Computed values

formula	space group	system	method	remark	highest phonon wavenumber at q = 0 (without LO–TO splitting) [cm-1]	measured
trigonal Cd$_{4}$Zn$_{2}$Se$_{5}$Te	P3m1, no. 156	pressurized to 1.5 GPa	Stillinger-Weber (force field)	without LO-TO splitting	319	-
tetragonal NiCu$_{4}$	I4/m, no. 87	-	PET-OMat-S (machine-learned potential)	without LO-TO splitting	238	-
zinc-blende BeS	F-43m	-	DFT (r2SCAN)	without LO-TO splitting	564	-
tetragonal Nb$_{5}$In	P4/mmm, no. 123	+3.6% (001) biaxial strain	optB88-vdW	without LO-TO splitting	215	-
IrPt	Pm-3m	-	DFT (PBEsol)	without LO-TO splitting	140	-
rhombohedral CdGaBiSe	R3m, no. 160	-	hybrid DFT (HSE06)	without LO-TO splitting	218	-
rock-salt SrO	Fm-3m, no. 225	-	PBEsol+D3(BJ)	without LO-TO splitting	226	highest zone-centre phonon = 224 cm⁻¹
monoclinic Pb$_{4}$SSe$_{2}$Te	P2/m, no. 10	+1.6% (001) biaxial strain	PET-OMat-S (machine-learned potential)	without LO-TO splitting	152	-
Y2SnN	R-3m	-	SevenNet-l3i5 (machine-learned potential)	without LO-TO splitting	271	-
cubic SF$_{6}$	Im-3m, no. 229	pressurized to 8 GPa	DFT-LDA	without LO-TO splitting	915	-
rhombohedral BaCaTe$_{2}$	R3m, no. 160	-	DFT (PBEsol)	without LO-TO splitting	195	-
hexagonal W$_{3}$N	P6$_{3}$22, no. 182	-	HSEsol	without LO-TO splitting	666	-
Pd3PtPb4	Pm	on the lattice of Pd3PtSn4	DFT (PBEsol)	without LO-TO splitting	184	-
hexagonal CrN$_{2}$	P6$_{3}$/mmc, no. 194	-	PET-OMat-S (machine-learned potential)	without LO-TO splitting	1159	-
La3AuGa2	P4/mmm	-	hybrid DFT (HSE06)	without LO-TO splitting	126	-
tetragonal LaLuV$_{2}$O$_{8}$	I-4m2, no. 119	-	HISS	without LO-TO splitting	970	-
RuCoPbO6	P312	at 6 GPa	DFT (r2SCAN)	without LO-TO splitting	683	-
trigonal PdAg$_{2}$	P-3m1, no. 164	-	hybrid DFT (HSE06)	without LO-TO splitting	173	-
monoclinic SnGe$_{2}$Te$_{3}$	Cm, no. 8	-	PET-OMat-S (machine-learned potential)	without LO-TO splitting	148	-
trigonal Hg$_{2}$ZnSSe$_{2}$	P3m1, no. 156	-	DFT (PBEsol)	without LO-TO splitting	312	-
orthorhombic Na$_{2}$CaCl$_{4}$	Cmmm, no. 65	-	DFT (PBEsol)	without LO-TO splitting	265	-
rhombohedral Cd$_{4}$ZnSSe$_{4}$	R3m, no. 160	-	Stillinger-Weber (force field)	without LO-TO splitting	363	-
tetragonal Al$_{3}$BP$_{4}$	P-4m2, no. 115	-	DFT (r2SCAN)	without LO-TO splitting	637	-
triclinic MgZnCdO$_{3}$	P1, no. 1	-	DFT (r2SCAN)	without LO-TO splitting	551	-